{"formula": "Y7Ir2Te2", "sg": "Imm2", "xc": "DFT-PBEsol", "volume [Å³ per atom]": 25.8}
{"formula": "FePd6Ni2", "sg": "Fmmm", "case": "+2.4% biaxial strain in the (001) plane", "xc": "EAM (force field)", "volume [Å³ per atom]": 13.9}
{"formula": "Ti7Fe4Co2", "sg": "No. 12", "xc": "EAM (force field)", "volume [Å³ per atom]": 14.4}
{"formula": "ordered Ti0.5Hf0.5N", "sg": "No. 166", "case": "at a pressure of 4 GPa", "xc": "PET-MAD-S 1.6 (machine-learned potential)", "volume [Å³ per atom]": 10.4}
{"formula": "ordered Ga0.25Al0.75As", "sg": "No. 160", "case": "under biaxial strain of -2% in the (0001) plane", "xc": "DFT-PBEsol", "volume [Å³ per atom]": 22.2}
{"formula": "SnGe12C3", "sg": "No. 6", "xc": "PET-OMat-S (machine-learned potential)", "volume [Å³ per atom]": 19.6}
{"formula": "Mg4Pd3Cd", "sg": "No. 166", "xc": "optPBE-vdW", "volume [Å³ per atom]": 17.3}
{"formula": "ordered MgGeP1.5As0.5", "sg": "No. 6", "case": "ε_[001] = -3%, uniaxial", "xc": "DFT-PBEsol", "volume [Å³ per atom]": 22.5}
{"formula": "Na2LiRhH6", "sg": "P-3m1", "xc": "hybrid DFT (HSE06)", "volume [Å³ per atom]": 11.6}
{"formula": "ScFeGe", "sg": "No. 139", "case": "FM", "xc": "SOGGA11", "volume [Å³ per atom]": 17.1}
{"formula": "LaCu2BiO2Te2", "sg": "No. 35", "case": "P4mm ordered phase", "xc": "DFT-PBEsol", "remark": "doubtful: it relaxed to a cell whose proportions differ from the given one's by over 8%", "volume [Å³ per atom]": 19.4}
{"formula": "ZrTaMo2S8", "sg": "No. 25", "xc": "r²SCAN+rVV10", "volume [Å³ per atom]": 19.5}
{"formula": "CaWO4", "sg": "I41/a", "xc": "Hartree-Fock", "volume [Å³ per atom]": 13.7, "observed": "volume = 13.03 Å³/atom (diffraction)"}
{"formula": "ordered AlP0.125As0.375Sb0.5", "sg": "No. 5", "case": "ε_[010] = -1.5%, uniaxial", "xc": "DFT-PBEsol", "volume [Å³ per atom]": 25.4}
{"formula": "SrMnAgP", "sg": "No. 129", "xc": "DFT-PBEsol", "volume [Å³ per atom]": 19.8}
{"formula": "C10H10Cl4N2Pt", "sg": "No. 12", "case": "at a pressure of 3 GPa", "xc": "rVV10", "volume [Å³ per atom]": 10.4, "observed": "C10H10Cl4N2Pt (C2/m) at ambient pressure: volume = 11.74 Å³/atom (173 K, diffraction)"}
{"formula": "Lu3Se2S", "sg": "Immm", "xc": "DFT (r2SCAN)", "volume [Å³ per atom]": 21.3}
{"formula": "Ta5CN4", "sg": "No. 166", "xc": "MACE-MPA-0 (machine-learned potential)", "volume [Å³ per atom]": 11.0}
{"formula": "LiTaPtZn", "sg": "F-43m", "xc": "HSE12s", "volume [Å³ per atom]": 14.3}
{"formula": "CaWS4", "sg": "No. 88", "xc": "PET-MAD-S 1.6 (machine-learned potential)", "volume [Å³ per atom]": 24.1}
{"formula": "YbNi2Ge2", "sg": "I4/mmm", "case": "-1.5% uniaxial strain along [001]", "xc": "DFT (r2SCAN)", "volume [Å³ per atom]": 15.8}
{"formula": "GeSc2Te4", "sg": "I-4m2", "xc": "GAM", "volume [Å³ per atom]": 31.5}
{"formula": "tetragonal SrZrO3", "sg": "I4/mcm", "case": "at 6 GPa", "xc": "PET-MAD-S 1.6 (machine-learned potential)", "volume [Å³ per atom]": 13.4, "observed": "SrZrO3 (Pnma) at ambient pressure: volume = 13.79 Å³/atom (diffraction)"}
{"formula": "LaFeSnN", "sg": "No. 129", "case": "spins antiparallel between neighbouring (001) planes", "xc": "DFT (r2SCAN)", "volume [Å³ per atom]": 18.6}